Experimentally, TaB2 (P6/mmm) has a volume of 8.93 Å³/atom (diffraction). With PBEsol, we obtain for TaB$_2$ [Pmmn, no. 59] a V/N of 10.3 Å³ per atom.
Calculations on WC-type HfS (+2.4% biaxial strain in the (11-20) plane) with BLYP yield a V/N of 18.7 Å³ per atom.